1. GdMg₂Ir (Cmcm): r2SCAN+rVV10 (remark: the magnetic order is undecided) magnetic moment per atom 0.00 μ_B/atom
2. Ca₈N₅ (F4̄3m): r2SCAN+rVV10 E_f -0.94 eV atom⁻¹
3. SrCuSeF (P4/nmm): r2SCAN average volume per atom 18.1 Å³ per atom; vs measured: volume = 18.25 Å³/atom (diffraction)
4. Ca4SnS5 (I4/mmm): r2SCAN+rVV10 equilibrium crystal shape (ECS) elongation 1, flatness of the Wulff polyhedron 1.27, proportion of the equilibrium particle surface occupied by the dominant facet type 40 %, weighted surface energy γ̄ (Wulff shape) 0.54 J m⁻², formation energy of a 5 nm nanoparticle -1.959 eV atom⁻¹, Wulff shape sphericity Ψ 0.83
5. Y17Zr6VO36 (P1): r2SCAN (remark: the magnetic order is undecided) magnetic moment per atom 0.03 μ_B/atom
6. gadolinium aluminate perovskite (Pnma): r2SCAN K0 203 GPa; vs measured: bulk modulus = 203 GPa (perovskite, adiabatic aggregate value)
7. V3BO6 (Pnma), (211) surface: r2SCAN+U surface energy per unit area 1.46 J m⁻²
8. CuBe8Al7Si8N24 (P1): r2SCAN average volume per atom 9.0 Å³ per atom
9. Y₃Sc (P6₃/mmc): r2SCAN rigidity modulus 29 GPa, Young's modulus of elasticity 70 GPa
10. K₂Sn₂S₃ (I2₁3), neutral Sn-site vacancy, Sn-rich conditions: r2SCAN+rVV10 formation energy 1.75 eV
11. MoSi2-type Zr₂Cu: r2SCAN equilibrium crystal shape (ECS) elongation 1.02, flatness of the Wulff polyhedron 1, proportion of the equilibrium particle surface occupied by the dominant facet type 45.2 %, weighted surface energy γ̄ (Wulff shape) 1.84 J m⁻², formation energy of a 5 nm nanoparticle 0.151 eV atom⁻¹, Wulff shape sphericity Ψ 0.95
12. PdAs₂O₆ (palladium metaarsenate) (P3̄1m), (101̄0) slab: r2SCAN surface energy per unit area 1.22 J m⁻²